First-principles data

crystal & space group & system & functional & remark & result & measured \\
\hline
Ti₂CN & P4/mmm & - & LDA (VWN) & - & density of states within about 0.2 eV of the Fermi level 0.309 states/eV per atom; mean Fermi velocity 6.054 10⁵ m/s & - \\
GaBAsSb & R3m & (0001) biaxial strain, ε = +2.4% & PBEsol & - & elastic constant C33 175.3 GPa; elastic constant C44 48.71 GPa; energy relative to the unstrained cell 12.83 meV/atom; mean in-plane stress, positive in tension 4.263 GPa; Poisson's ratio (Hill average) 0.187; longitudinal speed of sound in a polycrystal 5.109 km/s & - \\
AlCu & P6̄m2 & - & r²SCAN & - & resistivity from phonons at 300 K (in the basal plane) 7.499 μΩ cm; resistivity from phonons at 300 K (along c) 6.502 μΩ cm; electron-phonon coupling constant λ 0.226; electrons' mean free path at 300 K 21.63 nm & AlCu (C2/m): resistivity = 11.4 μΩ cm; AlCu (body-centered orthorhombic): resistivity = 11.4 μΩ cm \\
hexagonal NbB₂ & - & - & r²SCAN & - & resistivity times mean free path, ρλ (in the basal plane) 6.123 10⁻¹⁶ Ω m²; resistivity times mean free path, ρλ (along c) 5.845 10⁻¹⁶ Ω m² & - \\
ZrV₃ & Fm3̄m & - & PBEsol & - & theoretical band gap 0.0 eV & - \\
A15 Nb₃Sn & Pm3̄n & (001) biaxial strain, ε = +1% & PBEsol & doubtful & energy relative to the unstrained cell -0.234 meV/atom & - \\
NaNCO & R3m & +2% biaxial strain in the (11-20) plane, other dimensions held & PBEsol & - & energy relative to the unstrained cell 2.223 meV/atom; mean in-plane stress, positive in tension 1.455 GPa & - \\
ZnO & F-43m & - & PBEsol & - & volume 12 Å³/atom & ZnO (P63mc): volume = 11.90 Å³/atom (293 K, diffraction) \\